* AgInSe2 (space group R-3m), uniaxial strain ε = +0.8% along [1-100]: PET-OMat-S (machine-learned potential) volume per atom 23.1 Å3/atom [experiment: unstrained AgInSe2 (I-42d): volume = 27.00 Å³/atom (diffraction)]
* ordered Ga0.5Al0.5Sb (space group P-4m2): LDA volume per atom 28.3 Å3/atom
* ScCuF4 (space group R-3m): PBE volume per atom 12.2 Å3/atom
* Bi2Sb2Se3Te3 (space group R3m): PBE+D3(BJ) volume per atom 29.7 Å3/atom
* HfWSiGe (space group Pmmm): PET-OMAD-S (machine-learned potential) volume per atom 16.1 Å3/atom
* Al3NPAs (space group P3m1), uniaxial strain ε = -2.4% along [0001]: r2SCAN+D4 volume per atom 17.2 Å3/atom
* InSc3O6 (space group Cm): PBE volume per atom 13.7 Å3/atom
* SbF3 (space group Pm-3m): PBE volume per atom 21.6 Å3/atom [experiment: SbF3 (Ama2): volume = 16.76 Å³/atom (diffraction)]
* CoFe (space group R-3m), uniaxial strain ε = -0.75% along [0001]: PBEsol volume per atom 10.8 Å3/atom [experiment: unstrained CoFe (Pm-3m): volume = 11.66 Å³/atom (diffraction)]
* Pt3TeSSe4 (space group Cm), at 2 GPa: LDA volume per atom 19.6 Å3/atom
* chalcopyrite ZnSnAs2 (space group I-42d): PBEsol volume per atom 25.1 Å3/atom [experiment: volume = 25.04 Å³/atom (diffraction)]
* SrZn2As2 (space group P-3m1): PBE+rVV10L volume per atom 22.7 Å3/atom
* 2H-SiC (space group P63mc), started as wurtzite: PW91 volume per atom 10.7 Å3/atom [experiment: volume = 10.34 Å³/atom (diffraction)]
* Li2PdAu (space group Fm-3m): LDA volume per atom 12.7 Å3/atom
* SnGeTe2 (space group C2/m), -0.75% biaxial strain in the (100) plane: PBE volume per atom 29.9 Å3/atom
* TiVGe2 (space group Pmmm), at 6 GPa: PBE volume per atom 14.7 Å3/atom